Task: estimate the PBEsol result for Pt₈Co₂Mn [#12] (-3% equibiaxial strain in (100)).
Answer: unit-cell parameter a 14.23 angstrom, b lattice parameter 3.724 angstrom, c-axis length 5.898 angstrom, mass per unit volume 18.99 g/cc, avg. NN distance rNN 2.606 angstrom and minimum first-shell distance around Mn 2.629 angstrom

Task: estimate the r²SCAN result for SnInNi₂ [#40] (at 4 GPa).
Answer: unit-cell parameter a 4.643 angstrom, b lattice parameter 10.23 angstrom, c-axis length 5.265 angstrom, mass per unit volume 9.323 g/cc, avg. NN distance rNN 2.572 angstrom and ⟨dNN⟩ (In site, 12-fold coordination) 2.832 angstrom

Q: What does r²SCAN give for ZrTe [P-6m2] (+1.2% uniaxial strain along [11-20])?
A: The unit-cell parameter a is 3.809 angstrom, the c-axis length is 3.854 angstrom, the mass per unit volume is 7.447 g/cc, the avg. NN distance rNN is 2.925 angstrom, the minimum first-shell distance around Zr is 2.925 angstrom and the longest Zr bond length in the first coordination shell is 2.933 angstrom.
Experiment gives unstrained ZrTe (P-6m2) a = 3.764, c = 3.86 Å (295 K, powder X-ray diffraction).

Task: estimate the HSE06 result for Pb₅STe₂Se₂ [#44].
Answer: unit-cell parameter a 4.424 angstrom, b lattice parameter 6.301 angstrom, c-axis length 22.17 angstrom, mass per unit volume 7.961 g/cc, avg. NN distance rNN 3.065 angstrom and minimum first-shell distance around Pb 3.003 angstrom

Q: What does PBEsol give for Co₅Pt₂Fe₇ [#123] (at 6 GPa)?
A: The unit-cell parameter a is 2.699 angstrom, the c-axis length is 21.83 angstrom, the mass per unit volume is 11.24 g/cc, the avg. NN distance rNN is 2.428 angstrom, the minimum first-shell distance around Pt is 2.637 angstrom and the longest Pt bond length in the first coordination shell is 2.699 angstrom.

Task: estimate the HSE06 result for Ga₄AgCuAs₂Te₄ [#21] (at 2 GPa).
Answer: unit-cell parameter a 5.859 angstrom, b lattice parameter 18.23 angstrom, c-axis length 5.859 angstrom, mass per unit volume 5.895 g/cc, avg. NN distance rNN 2.527 angstrom and minimum first-shell distance around Ga 2.467 angstrom

Task: estimate the HSE06 result for 2H-BaNiO3 [P63/mmc] (-1% biaxial strain in the (0001) plane).
Answer: unit-cell parameter a 5.587 angstrom, c-axis length 4.790 angstrom, mass per unit volume 6.257 g/cc, avg. NN distance rNN 2.046 angstrom, minimum first-shell distance around Ba 2.800 angstrom and longest Ba bond length in the first coordination shell 3.000 angstrom
Experiment gives unstrained BaNiO3 (P63/mmc) a = 5.625, c = 4.82 Å (powder X-ray diffraction).

Task: estimate the r²SCAN result for GaAlZn₂Y [#28].
Answer: unit-cell parameter a 5.784 angstrom, b lattice parameter 10.81 angstrom, c-axis length 5.776 angstrom, mass per unit volume 5.816 g/cc and avg. NN distance rNN 2.596 angstrom

Q: What does PBEsol give for In₅Ag [#123]?
A: The unit-cell parameter a is 3.242 angstrom, the c-axis length is 13.51 angstrom, the mass per unit volume is 7.975 g/cc and the avg. NN distance rNN is 3.111 angstrom.

Q: What does r²SCAN give for cubic Laves phase LaAl2 [Fd-3m]?
A: The unit-cell parameter a is 8.131 angstrom, the mass per unit volume is 4.766 g/cc and the avg. NN distance rNN is 3.040 angstrom.
Measurements on LaAl2 (Fd-3m) find a = 8.18 Å (C15 (Cu2Mg type), diffraction) and a density of 4.74 g/cm³ (X-ray density).

Q: What does r²SCAN give for Li4CdN2 [C2/m] (+1.2% biaxial strain in the (0001) plane)?
A: The unit-cell parameter a is 6.302 angstrom, the b lattice parameter is 3.638 angstrom, the c-axis length is 7.145 angstrom, the mass per unit volume is 3.568 g/cc, the avg. NN distance rNN is 2.049 angstrom and the minimum first-shell distance around Li is 2.011 angstrom.

Q: What does HSE06+D3 give for Ag₂LiPCl₆ [#146]?
A: The unit-cell parameter a is 7.132 angstrom, the c-axis length is 22.55 angstrom, the mass per unit volume is 2.339 g/cc, the avg. NN distance rNN is 2.203 angstrom, the minimum first-shell distance around Cl is 2.023 angstrom and the longest Cl bond length in the first coordination shell is 2.562 angstrom.

Task: estimate the r²SCAN result for InTlHf₂Sc₄ [#123].
Answer: unit-cell parameter a 3.308 angstrom, c-axis length 33.51 angstrom, mass per unit volume 7.755 g/cc, avg. NN distance rNN 3.128 angstrom, minimum first-shell distance around Hf 3.159 angstrom and longest Hf bond length in the first coordination shell 3.308 angstrom

Q: What does HSE06 give for Sc₂Sr₂O₅ [#123]?
A: The unit-cell parameter a is 4.062 angstrom, the c-axis length is 7.852 angstrom, the mass per unit volume is 4.423 g/cc, the avg. NN distance rNN is 2.175 angstrom, the minimum first-shell distance around Sc is 1.954 angstrom and the longest Sc bond length in the first coordination shell is 2.058 angstrom.

Q: What does r²SCAN give for Hf2Zr2O [P4/mmm]?
A: The unit-cell parameter a is 4.565 angstrom, the mass per unit volume is 10.00 g/cc and the avg. NN distance rNN is 2.433 angstrom.

Q: What does r2SCAN+D3(BJ) give for SeS [C2]?
A: The unit-cell parameter a is 5.411 angstrom, the b lattice parameter is 8.318 angstrom, the c-axis length is 4.861 angstrom, the mass per unit volume is 3.382 g/cc, the avg. NN distance rNN is 2.111 angstrom and the β angle of the conventional unit cell is 94.80 deg.
Measurements on SeS (phase not stated) find a density of 3.056 g/cm³ (273 K).

Q: What does rev-vdW-DF2 give for elemental nitrogen [#2] (at 3 GPa)?
A: The unit-cell parameter a is 3.488 angstrom, the b lattice parameter is 3.537 angstrom, the c-axis length is 4.926 angstrom, the mass per unit volume is 1.547 g/cc, the avg. NN distance rNN is 1.107 angstrom and the minimum first-shell distance around N is 1.107 angstrom.
Measurements on N2 (solid) at ambient pressure find a density of 1.026 g/cm³ (solid).

Task: estimate the PBEsol result for Ni₅Fe₃ [#166] (-0.8% equibiaxial strain in (0001)).
Answer: unit-cell parameter a 2.448 angstrom, c-axis length 48.77 angstrom, mass per unit volume 9.075 g/cc, avg. NN distance rNN 2.448 angstrom, minimum first-shell distance around Ni 2.448 angstrom and longest Ni bond length in the first coordination shell 2.487 angstrom

Q: What does PBEsol give for Ni₂PdCo₂ [#12]?
A: The unit-cell parameter a is 8.311 angstrom, the b lattice parameter is 2.538 angstrom, the c-axis length is 6.193 angstrom, the mass per unit volume is 10.02 g/cc, the avg. NN distance rNN is 2.429 angstrom and the β angle of the conventional unit cell is 119.9 deg.

Q: What does PBEsol give for Fe3CoPt2 [P2/m]?
A: The unit-cell parameter a is 4.394 angstrom, the b lattice parameter is 2.707 angstrom, the c-axis length is 6.398 angstrom, the mass per unit volume is 13.55 g/cc, the avg. NN distance rNN is 2.472 angstrom and the β angle of the conventional unit cell is 96.82 deg.

Q: What does PBEsol give for Ga₂Ru₄MnMg [#123] (P4/mmm ordering, 100% unlike pairs)?
A: The unit-cell parameter a is 4.214 angstrom, the c-axis length is 6.043 angstrom, the mass per unit volume is 9.643 g/cc and the avg. NN distance rNN is 2.574 angstrom.

Q: What does r²SCAN give for antiperovskite Sc3InN [Pm-3m] (+1.2% biaxial strain in the (111) plane)?
A: The unit-cell parameter a is 4.491 angstrom, the mass per unit volume is 4.834 g/cc, the avg. NN distance rNN is 2.428 angstrom, the minimum first-shell distance around Sc is 2.246 angstrom, the longest Sc bond length in the first coordination shell is 2.246 angstrom and the strain component in the direction normal to (111) is -0.519 %.
Measurements on unstrained Sc3InN (Pm-3m) find a = 4.45 Å (powder).

Task: estimate the r2SCAN+D3(BJ) result for C18H8N4Te2 [C2/m] (+1% biaxial strain in the (001) plane).
Answer: unit-cell parameter a 11.14 angstrom, b lattice parameter 19.12 angstrom, c-axis length 3.337 angstrom, mass per unit volume 2.523 g/cc, avg. NN distance rNN 1.273 angstrom and minimum first-shell distance around N 1.303 angstrom

Task: estimate the r²SCAN result for Ga₂Ni₄FeMn [#123].
Answer: unit-cell parameter a 3.808 angstrom, c-axis length 6.519 angstrom, mass per unit volume 8.520 g/cc, avg. NN distance rNN 2.493 angstrom, minimum first-shell distance around Mn 2.533 angstrom and longest Mn bond length in the first coordination shell 2.693 angstrom